According to B1WC, MgAlGaSnAs$_{4}$ in I$\bar{4}$, No. 82 has a cell volume per atom of 24.6 Å³ per atom. At the MACE-MPA-0+D3(BJ) (machine-learned potential) level, Ca$_{2}$LaInS$_{4}$ in P2/m, No. 10 shows a bulk elastic modulus of 40 GPa. At the DFT-PBEsol level, FeRhNi6 in P4/mmm shows a N(E) within ~0.4 eV of E$_{F}$ of 1.284 states/eV per atom, a spin polarization around the Fermi energy of -47.57 % and a highest spin moment of any atom of 2.891 μ_B. According to DFT-PBEsol, the (101) surface of alpha-CuAlBr4 in P-42c (10.0 Å film) has a computed energy band gap of 2.48 eV. In experiments on bulk CuAlBr4 (P-42c), the optical gap is 4.39 eV (powder, diffuse reflectance onset). At the r2SCAN+rVV10 level, neutral Ru on the Li site (RuLi) in LiCa$_{2}$RuO$_{6}$ in P2$_{1}$/c, No. 14 (40-atom cell, μ$_{i}$ = μ$_{i}$(pure element)) shows a defect formation energy of -1.79 eV. According to DFT (LDA), CuAgRhI$_{6}$ in R3, No. 146 (remark: doubtful: it includes the strain energy of another functional's geometry) has a mixing enthalpy with respect to R$\bar{3}$ Cu$_{2}$RhI$_{6}$ and R$\bar{3}$ Ag$_{2}$RhI$_{6}$ of 3.481 meV per atom. At the DFT-HSE06 level, a neutral vacancy on the Ir sublattice (VIr) in LiIrF$_{6}$ in R$\bar{3}$, No. 148 (supercell size: 32 atoms) shows a N(E) within ~0.4 eV of E$_{F}$ of 0.090 states/eV per atom, a spin polarization around the Fermi energy of 14.02 %, a total spin moment per cell of 1 μ_B and a highest spin moment of any atom of 1.107 μ_B. At the PET-OMat-S (machine-learned potential) level, CaAs in P$\bar{6}$2m, No. 189 shows a cell volume per atom of 26.9 Å³ per atom. In the lab, it shows a volume of 26.39 Å³/atom (diffraction).